{"formula": "trigonal Ga6P5As", "sg": "P3m1", "case": "-1% biaxial strain in the (0001) plane", "xc": "GFN1-xTB (tight binding)", "volume [Å³/atom]": 22}
{"formula": "trigonal SnGe4C", "sg": "P3m1", "xc": "DFT-PBE", "volume [Å³/atom]": 23}
{"formula": "rhombohedral yttrium orthoaluminate (YAlO3)", "sg": "R32", "xc": "MACE-MPA-0 (machine-learned potential)", "volume [Å³/atom]": 12, "lab value": "YAlO3 (P63/mmc): volume = 12.34 Å³/atom (diffraction)"}
{"formula": "monoclinic TaCo4Ni3Si4", "sg": "Pm", "xc": "PET-OMat-S (machine-learned potential)", "volume [Å³/atom]": 12}